How well do first-principles methods describe CsCl-type ScCu?

Lattice constant a. Calculations give 3.211 Å with PBEsol, 3.239 Å with r2SCAN, 3.271 Å with BEEF-vdW, 3.286 Å with revPBE, 3.228 Å with optB86b-vdW, 3.203 Å with PBE+D3, 3.259 Å with PBE, 3.315 Å with vdW-DF2, 3.282 Å with LAK, 3.263 Å with PBE0, 3.166 Å with LDA, 3.266 Å with HSE06, 3.225 Å with r2SCAN+rVV10 and 3.212 Å with r2SCAN+D3. In the lab it is 3.257 Å (experimental lattice constant quoted from earlier work).

Superconducting temperature. Calculations give 0.81 K with r2SCAN, by McMillan's formula, 0.67 K with r2SCAN, 0.5 K with anisotropic Eliashberg theory in PBEsol, 0.83 K with r2SCAN, by Allen and Dynes formula and 0.4 K with isotropic Eliashberg theory in PBEsol. Experiment gives 0.47 K (CsCl type).

Band gap. Calculations give 0.00 eV with AM05, 0.00 eV with PBEsol, 0.00 eV with WC, 0.00 eV with PBE, 0.00 eV with r2SCAN, 0.00 eV with rSCAN, 0.00 eV with LDA+SOC, 0.00 eV with PW91, 0.00 eV with MS2, 0.00 eV with rev-vdW-DF2, 0.00 eV with revPBE, 0.00 eV with optB88-vdW, 0.00 eV with PBEsol+SOC and 0.00 eV with LDA. Measurements give 0 eV (CsCl type, a metal, no gap).